DFT results

MACE-MPA-0 (machine-learned potential) run on trigonal Ag2Al3 (P-3m1) finished: atomic volume = 18.4 Å³ per atom
PET-MAD-S 1.6 (machine-learned potential) run on trigonal ordered Ga0.5Al0.5N (P3m1) finished: atomic volume = 10.9 Å³ per atom
rev-vdW-DF2 run on rhombohedral ordered In0.5Ga0.5S (R3m) finished: atomic volume = 24.0 Å³ per atom
PET-OMat-S (machine-learned potential) run on CaZn2AsP (P3m1) finished: atomic volume = 20.4 Å³ per atom
PBE run on α-Mg3Bi2 (P-3m1) finished: atomic volume = 28.6 Å³ per atom
MACE-MPA-0 (machine-learned potential) run on monoclinic Ge2O6Ti (C2) finished: atomic volume = 16.3 Å³ per atom
SevenNet-0 (machine-learned potential) run on monoclinic ordered ScAl0.5In0.5Si2O7 (C2) finished: atomic volume = 11.4 Å³ per atom
PBEsol run on trigonal ordered Ga0.5Al0.5Bi (P3m1) finished: atomic volume = 31.9 Å³ per atom
r²SCAN run on monoclinic ordered In0.5Ga0.5P (Cm) finished: atomic volume = 22.9 Å³ per atom
PBEsol run on tetragonal As3GaIn2 (I-4m2) finished: atomic volume = 26.3 Å³ per atom
PET-OMat-S (machine-learned potential) run on Heusler LiAg2In (Fm-3m) finished: atomic volume = 18.4 Å³ per atom; vs expt.: volume = 17.72 Å³/atom (diffraction)
PET-OMat-S (machine-learned potential) run on orthorhombic CHf2N2Ti (Imm2) finished: atomic volume = 11.3 Å³ per atom
GFN1-xTB (tight binding) run on tetragonal B2NP (P4/mmm) finished: atomic volume = 8.3 Å³ per atom
optB88-vdW run on trigonal GeO4Ti (P321) (remark: doubtful: the cell isn't fully relaxed) finished: atomic volume = 19.2 Å³ per atom
MACE-MPA-0 (machine-learned potential) run on Sc2AlN3 (Immm) finished: atomic volume = 10.5 Å³ per atom
LDA run on cubic ordered Al0.75Ga0.25N (P-43m) finished: atomic volume = 10.4 Å³ per atom
MACE-MPA-0 (machine-learned potential) run on orthorhombic O4PbSi (Pmn2_1) finished: atomic volume = 11.1 Å³ per atom
PET-OMAD-S (machine-learned potential) run on triclinic Al3As3Ga2InP3 (P1) finished: atomic volume = 22.3 Å³ per atom
r²SCAN+rVV10 run on CaCo2O4 (Cmcm) finished: atomic volume = 9.3 Å³ per atom
PET-OMAD-S (machine-learned potential) run on monoclinic HgSb4 (P2_1/c) finished: atomic volume = 30.8 Å³ per atom
r²SCAN+rVV10 run on orthorhombic Al3N4Y (Pmmm) finished: atomic volume = 10.0 Å³ per atom
GFN1-xTB (tight binding) run on monoclinic ordered Ga0.75Al0.25P0.5As0.5 (Pm) finished: atomic volume = 22.7 Å³ per atom
PBE+D3(BJ) run on β-indium monoselenide (P6_3/mmc) finished: atomic volume = 29.5 Å³ per atom
r²SCAN+D3(BJ) run on monoclinic ordered W0.75Mo0.25STe0.5Se0.5 (Pm) finished: atomic volume = 20.5 Å³ per atom
MACE-MPA-0 (machine-learned potential) run on hexagonal BaCu (P6_3/mmc) finished: atomic volume = 37.0 Å³ per atom
LDA+U run on Sr2ZnN2 (Fmmm) finished: atomic volume = 18.0 Å³ per atom; vs expt.: Sr2ZnN2 (I4/mmm): volume = 19.24 Å³/atom (diffraction)
PBE run on tetragonal AlGeNa (P4/nmm) finished: atomic volume = 21.8 Å³ per atom; vs expt.: volume = 21.46 Å³/atom (diffraction)
PET-MAD-S 1.6 (machine-learned potential) run on Cu12Sn2SiGe (Fmm2) finished: atomic volume = 13.0 Å³ per atom
PBEsol run on tetragonal ordered W0.5Mo0.5Si2 (I4_1/amd) finished: atomic volume = 13.4 Å³ per atom
revPBE run on rhombohedral ClLi4N (R-3m) finished: atomic volume = 13.7 Å³ per atom
MACE-MPA-0+D3(BJ) (machine-learned potential) run on monoclinic ordered BiSbS1.5Se1.5 (Cm) finished: atomic volume = 25.9 Å³ per atom
PBE+D3(BJ) run on rhombohedral ordered InSe0.5S0.5 (R3m) finished: atomic volume = 27.7 Å³ per atom